First-principles data

crystal & symmetry & case & functional & result & measured \\
\hline
Na3BN2 & P42/mnm & - & r²SCAN & density 2.17 g/cm³; energy above competing phases 26 meV/atom; cohesive energy 3.79 eV/atom & Na3BN2 (monoclinic, P21/c): density = 2.1 g/cm³ \\
Ba3SeS2 & P-3m1 & - & a calculation of effective masses (r2SCAN on HSE06's structure, without spin-orbit coupling) & mean hole mass 1.13 mₑ; density-of-states mass of the electrons 1.08 mₑ; electron mass in the lightest direction 0.44 mₑ; electron mass in the heaviest direction 0.45 mₑ; electrons' distance to the next band at their edge 2.01 eV; density-of-states mass of the holes 2.13 mₑ & - \\
alpha-Ge3N4 & - & - & r2SCAN with independent particles and HSE06's gap, at long wavelengths & long-wave birefringence by independent particles 0.007; long-wave refractive index by independent particles 2.09 & Ge3N4 (Fd-3m): refractive index = 2.4 (Brillouin scattering combined with laser ultrasonics) \\
ClRhS & Pmmn & - & r2SCAN+rVV10 & density 4.80 g/cm³; cohesive energy 4.16 eV/atom; states at Fermi level 0.018 per eV per atom & - \\
INZr & I-4m2 & - & r2SCAN+rVV10 & static dielectric constant 15 & - \\
Lu2IrPd & Fm-3m & - & r²SCAN & formation energy -1.0 eV per atom & - \\
Sr2BiVO6 & Cmc21 & - & HSE06 & computed least direct gap 4.19 eV & - \\
BaCuS3Y & Cmcm & - & HSE06 & computed least direct gap 2.41 eV; density 4.61 g/cm³; energy above competing phases -58 meV/atom & - \\
Ac2NNbO4 & Pnma & - & r2SCAN+rVV10 & volume 17 Å³ per atom & - \\
CuLaPdSi2 & I-4m2 & - & LDA & magnetic moment 0.0 μB per atom & - \\
γ-MoC & P-6m2 & - & r²SCAN & formation energy -0.2 eV per atom & formation enthalpy = -8.4 kJ/mol (simple hexagonal, 298 K) \\
Ca3SbTl5 & P6_3/mcm & - & r2SCAN, from the optical spectrum & plasma energy of the free electrons 3.20 eV & - \\
CoF4Ni & Cmmm & - & r2SCAN+U & magnetic moment 0.2 μB per atom & - \\
YGaGe & P3m1 & - & r²SCAN & magnetic moment 0.0 μB per atom & - \\
BaO5Ti2 & C2/m & - & r²SCAN & formation energy -3.4 eV per atom & - \\
As4CdMg3Sr2 & P3m1 & - & HSE06 & computed least direct gap 1.70 eV & - \\
BaO2Pd & Cmcm & - & HSE06 & computed least direct gap 3.76 eV & - \\
AsCl5Rb2 & I4mm & - & r2SCAN+rVV10 & density 2.94 g/cm³; energy above competing phases 23 meV/atom; cohesive energy 3.03 eV/atom & - \\
Pd2Se3Tl & R-3m & - & r2SCAN+rVV10 & lowest optical vibration at Γ 43 cm⁻¹; highest vibration at Γ, with the longitudinal shift 246 cm⁻¹ & - \\
BaO3Po & R-3c & - & HSE06 & computed band gap 0.2 eV & - \\
HfSiTe4 & Cmc2_1 & - & r2SCAN+rVV10 with independent particles and r2SCAN+rVV10's gap, at long wavelengths & long-wave birefringence by independent particles 0.553; long-wave refractive index by independent particles 3.74 & - \\
IOSm & R-3m & temperature: 300 & r2SCAN+rVV10 & lattice thermal conductivity in r2SCAN with dispersion forces at 300 K in the best direction 12.3 W/(m K); mean lattice thermal conductivity with one isotope of each element at 300 K by the Boltzmann equation in r2SCAN 8.79 W/(m K); share of the heat-carrying phonons' scattering that is by four-phonon collisions at 300 K by the Boltzmann equation in r2SCAN 6 %; free path beyond which half of the heat is carried at 300 K by the Boltzmann equation in r2SCAN 50.3 nm & - \\
Na2O & Fm-3m & - & HSE06 & computed band gap 3.4 eV & - \\
cubic double perovskite CdO6Sr2W & - & - & r²SCAN & hole mass in the heaviest direction 0.72 mₑ; holes' distance to the next band at their edge 0.00 eV; electrons' least distance to the next band, among the states near their edge 0.50 eV; holes' least distance to the next band, among the states near their edge 0.00 eV & - \\
B2MgS4 & I-4 & - & HSE06 & computed least direct gap 3.81 eV & - \\
Co3MnO4 & Cmmm & - & a learned potential, quasi-harmonic to first order, on a structure that the potential relaxed and DFT didn't & mean linear thermal expansion at 300 K by a learned potential 10.6 10⁻⁶/K; mean linear thermal expansion from 300 to 1000 K by a learned potential 12.0 10⁻⁶/K; mean Grüneisen parameter at 300 K by a learned potential 1.61; thermal pressure coefficient at 300 K by a learned potential 5.68 MPa/K; thermal expansion along a at 300 K by a learned potential 10.8 10⁻⁶/K; thermal expansion along b at 300 K by a learned potential 9.9 10⁻⁶/K & - \\
LiOTl & Pmmn & - & rev-vdW-DF2 & formation energy -1.3 eV per atom & - \\
PbS4Sc2 & Pnma & - & r2SCAN+rVV10 & density 4.71 g/cm³; energy above competing phases -13 meV/atom; cohesive energy 5.19 eV/atom & PbS4Sc2 (orthorhombic): density = 4.711 g/cm³ (X-ray density) \\
spinel Cr2HgO4 & - & - & r2SCAN+U & largest atomic moment 2.50 μB; magnetisation 0.85 T; lead of parallel spins over the best other order 3 meV per magnetic atom & ordered moment = 1.74 μB (for Cr, assuming a single magnetic phase, at a low temperature, by neutron diffraction, on a polycrystal) \\
BHSc & R-3m & - & r²SCAN & resistivity at 300 K of a square wire 8 nm wide in r2SCAN 32.9 μΩ cm & - \\
Ag2Cl4Zn & I-42m & - & r²SCAN & electronic permittivity by r2SCAN 3.18 & - \\
GeSi3 & I-42d & temperature: 300 & PBEsol & lattice thermal conductivity in its best direction at 300 K by the Boltzmann equation in PBEsol 59.59 W/(m K); lattice thermal conductivity in its worst direction at 300 K by the Boltzmann equation in PBEsol 54.54 W/(m K); ratio of the best direction's lattice thermal conductivity to the worst's at 300 K by the Boltzmann equation in PBEsol 1.09; mean lattice thermal conductivity with one isotope of each element at 300 K by the Boltzmann equation in PBEsol 62.24 W/(m K); mean width of the phonons, as a share of their frequency, at 300 K by the Boltzmann equation in PBEsol 0.4 %; free path beyond which half of the heat is carried at 300 K by the Boltzmann equation in PBEsol 1126.3 nm & - \\